1. C<sub>14</sub>H<sub>4</sub>Br<sub>6</sub>N<sub>4</sub> (No. 2): rVV10 V/N 14.9 Å³/atom
2. Cs4KCuO2Te (P4/mmm), on the lattice of Cs4KCuO2Se: r2SCAN polycrystalline shear modulus in the Voigt-Reuss-Hill approximation 7.75 GPa, E<sub>VRH</sub> 21.04 GPa, elastic tensor component C<sub>11</sub> 42.91 GPa, elastic tensor component C<sub>12</sub> 10.62 GPa, elastic tensor component C<sub>13</sub> 16.09 GPa
3. Pt2Pd3Ni3 (Pmmm): HSE06 computed band-gap energy 0.00 eV
4. TiNb<sub>11</sub> (No. 65), -3% uniaxial strain along [100]: r2SCAN mean transverse strain ε<sub>trans</sub> 1.418 %
5. GaIn3AlN5 (R3m): PBEsol V/N 13.6 Å³/atom
6. ordered AlP<sub>0.5</sub>Sb<sub>0.5</sub> (No. 122): M06-2X computed E<sub>g</sub>^dir 3.693 eV
7. Ca<sub>2</sub>TaO<sub>4</sub> (No. 139): SCAN+rVV10 formation enthalpy -3.10 eV/atom
8. Ca<sub>2</sub>RuCoSn<sub>4</sub> (No. 38), +1.5% biaxial strain in the (001) plane: r2SCAN V/N 22.1 Å³/atom
9. Mn<sub>3</sub>FeHg<sub>2</sub>Al<sub>2</sub> (No. 69): r2SCAN electronic density of states near the Fermi level (within about 0.2 eV) 0.512 states/eV per atom, spin polarization around the Fermi energy -40.38 %, largest local spin magnetic moment μ<sub>spin</sub> 3.938 μ_B
10. CH<sub>3</sub>N<sub>3</sub>O<sub>2</sub>S (No. 2): rVV10 V/N 11.2 Å³/atom [expt.: volume = 11.45 Å³/atom (120 K, diffraction)]
11. ZrPdCuIn (No. 216), on the lattice of TiPdCuIn: r2SCAN elastic tensor component C<sub>44</sub> 100.7 GPa, ν<sub>VRH</sub> 0.369, v<sub>L</sub> (polycrystal) 5.364 km s⁻¹, isotropic aggregate V<sub>S</sub> 2.441 km s⁻¹, elastic Debye temperature θ<sub>D</sub> 326.8 K
12. PtSi (platinum monosilicide) (No. 62), on the lattice of PuSi: LDA electronic density of states near the Fermi level (within about 0.4 eV) 0.452 states/eV per atom
13. NbV<sub>2</sub>Sn (No. 40): HISS+SOC electronic density of states near the Fermi level (within about 0.2 eV) 0.755 states/eV per atom
14. Cd<sub>4</sub>Hg<sub>3</sub>S<sub>6</sub>Se (No. 160): PET-OMat-S+D3(BJ) (machine-learned potential) V/N 26.0 Å³/atom
15. CaMgPH (R-3m), -1% biaxial strain in the (0001) plane: PET-MAD-S 1.6 (machine-learned potential) E(ε) − E(0) 1.489 meV/atom, mean biaxial stress (tension positive) -1.295 GPa
16. ordered Hf<sub>0.125</sub>Zr<sub>0.125</sub>Ti<sub>0.75</sub>N (No. 69): r2SCAN unit cell dimension a 6.132 angstrom, unit-cell parameter b 8.669 angstrom, length of lattice vector c 12.25 angstrom, D<sub>calc</sub> 6.824 g cm⁻³, ⟨d<sub>NN</sub>⟩ 2.126 angstrom, minimum first-shell distance around Zr 2.189 angstrom
17. SrPbSn<sub>2</sub>O<sub>6</sub> (No. 121): MN15-L electron band mass 0.36 m_0
18. CoNiAl<sub>2</sub> (No. 123): EAM (force field) lowest optical-branch frequency at the BZ center (negative for an imaginary mode) 160.0 cm-1
19. NaLi<sub>2</sub>CrO<sub>4</sub> (No. 121): MACE-MPA-0 (machine-learned potential) (remark: without LO-TO splitting) highest Γ-point phonon frequency 718 cm-1
20. LaSeH (No. 187), on the lattice of LuSeH: HSE06 computed band-gap energy 2.74 eV
21. RbIn2TiCl6 (R3), -0.75% biaxial strain in the (0001) plane: MS-B86bl total magnetic moment per atom 0.10 μB per atom
22. MgCdSn2O4 (Cmmm): PET-OMat-S (machine-learned potential) polycrystalline shear modulus in the Voigt-Reuss-Hill approximation 33.39 GPa, E<sub>VRH</sub> 89.27 GPa, ν<sub>VRH</sub> 0.337, v<sub>L</sub> (polycrystal) 4.646 km s⁻¹, isotropic aggregate V<sub>S</sub> 2.305 km s⁻¹, elastic Debye temperature θ<sub>D</sub> 316.1 K
23. ordered Mg<sub>0.25</sub>Cd<sub>0.75</sub>HfN<sub>2</sub> (No. 5): WC (remark: doubtful: it includes the strain energy of another functional's geometry) formation enthalpy -1.18 eV/atom
24. Ta<sub>5</sub>Al<sub>6</sub> (No. 65): BLYP electronic density of states near the Fermi level (within about 0.4 eV) 0.510 states/eV per atom